cubic cerium gold antimonide CeAu6Sb (Fm-3m, No. 225) by r2SCAN meta-GGA => volume 20.6 Å³ per atom
trigonal K2SnAs2S6 (P-3, No. 147) by DFT (PBE) => volume 26.8 Å³ per atom; vs lab value: volume 25.59 Å³/atom (293 K, diffraction)
tetragonal BaFeO2F (P4/mmm, No. 123) by r2SCAN meta-GGA => volume 13.2 Å³ per atom
orthorhombic tantalum molybdenum boride Ta2MoB4 (Imm2, No. 44) by r2SCAN meta-GGA => volume 10.0 Å³ per atom
Mg2TiO4 (Pnma) by r2SCAN meta-GGA => volume 11.2 Å³ per atom
orthorhombic tungsten iridium silicide WIrSi (Pnma, No. 62) by DFT (PBE) => volume 14.4 Å³ per atom
tetragonal MnB2O4 (I-42d, No. 122) by r2SCAN+U => volume 8.2 Å³ per atom
hexagonal gadolinium nickel phosphide GdNiP (P63/mmc, No. 194) by r2SCAN meta-GGA => volume 17.2 Å³ per atom